First-principles data

Li2MgPb3 (P-3m1)
functional: r²SCAN
volume: 23.7 Å³/atom

Cs3SbTe3 (R3m)
functional: a fit to the RPA's screening (on r²SCAN's bands)
inverse range of the screening: 1.10 Å⁻¹

Ba2Pt9B6 (P6/mmm)
functional: r²SCAN
density: 12.99 g/cm³
energy above competing phases: 82 meV/atom
cohesive energy: 5.93 eV/atom
states at Fermi level: 0.22 per eV per atom

chromic anhydride (Ama2)
functional: r²SCAN
remark: without LO-TO splitting
top optical phonon: 1070 cm-1

SrBeSi (P63/mmc)
functional: r²SCAN+rVV10
energy of formation: -0.34 eV/atom

BaPd2S4 (P21/m)
functional: r²SCAN+rVV10
theoretical band gap: 1.04 eV

Sr2ScSbO6 (Fm-3m), start: r²SCAN
functional: GW (G0W0@r²SCAN)
theoretical band gap: 6.59 eV

lithium zinc phosphide (P63mc)
functional: r²SCAN
volume: 15.0 Å³/atom
observed: LiZnP (F-43m): volume = 16.08 Å³/atom (diffraction)

SiSeS (Pna21)
functional: r²SCAN+rVV10
density: 3.28 g/cm³
cohesive energy: 4.12 eV/atom
observed: SiSeS (phase not stated): density = 2.63 g/cm³ (orthorhombic, shock-synthesised)

ice VIII (dihydrogen monoxide)
functional: rev-vdW-DF2, at 0 K, by one route
spontaneous polarisation: 0.0 μC/cm²

LiAl5 (Cmmm)
functional: r²SCAN
density: 2.45 g/cm³
energy above competing phases: 30 meV/atom
cohesive energy: 3.29 eV/atom
states at Fermi level: 0.38 per eV per atom

Ca2Pt (Fm-3m)
functional: r²SCAN
density: 5.48 g/cm³
energy above competing phases: 13 meV/atom
cohesive energy: 4.09 eV/atom
states at Fermi level: 0.22 per eV per atom